Simulation summary

formula, symmetry, case, functional, volume [Å³ per atom], lab value
VS, P63mc, spins parallel, SOGGA, 18.5, VS (P63/mmc): volume 14.21 Å³/atom (diffraction)
hexagonal Sc2O3 (scandium(III) oxide), P6_3/mmc, -, r2SCAN, 12.4, Sc2O3 (Ia-3): volume 11.96 Å³/atom (diffraction)